Simulation summary

Task: estimate the r2SCAN result for La4Ru15SbAs45Te3 in R3.
Answer: magnetic moment 0.00 μB per atom

Q: What does r2SCAN+rVV10 give for the (60-1) surface of PaOBr3 in C2/m?
A: The surface formation energy is 0.11 J m⁻².

Task: estimate the r2SCAN result for Ca$_8$Gd$_{15}$CuO$_{32}$ in C2/m, no. 12 (remark: the magnetic order is undecided).
Answer: maximum on-site magnetic moment 6.85 μ_B, net magnetization 0.09 T and lowest energy among non-FM spin configurations, referenced to FM -4 meV per magnetic atom

Task: estimate the HSE06 result for Li$_2$SrGeTe$_4$ in I-42m, no. 121.
Answer: calculated minimum direct band gap 0.74 eV and calculated SOC-corrected band gap 0.74 eV

Task: estimate the r2SCAN result for the (001) surface of Bi2ZrO5 in Pnma.
Answer: surface formation energy 0.65 J m⁻²

Task: estimate the r2SCAN+rVV10 result for Li$_2$In$_3$GaAs$_2$Te$_2$Se$_2$ in P-4m2, no. 115.
Answer: magnetic moment 0.00 μB per atom

Q: What does r2SCAN+U give for BaCuSi4O10 in P4/ncc?
A: The average volume per atom is 14.2 Å³ per atom.
In the lab, it shows a volume of 13.96 Å³/atom (diffraction).

Q: What does HSE06 give for BaCaY$_2$F$_{10}$ in I4/mmm, no. 139?
A: The calculated minimum direct band gap is 8.95 eV.

Q: What does r2SCAN give for TaAl$_3$ in Pm-3m, no. 221?
A: The average volume per atom is 15.7 Å³ per atom.
In experiments on TaAl3 (I4/mmm), the volume is 15.75 Å³/atom (293 K, diffraction).

Task: estimate the r2SCAN+U result for KNaMo$_3$O$_{10}$ in Pnma, no. 62.
Answer: average volume per atom 14.3 Å³ per atom

Task: estimate the r2SCANh result for Cu16GeB16Se15S16 in P1.
Answer: calculated SOC-corrected band gap 0.80 eV, mass per unit volume 4.98 g/cm3 and E$_{hull}$ (compound itself excluded from the hull) 60 meV per atom

Task: estimate the r2SCAN result for CuTiVS$_4$ in Pmma, no. 51.
Answer: E$_f$ -1.20 eV atom⁻¹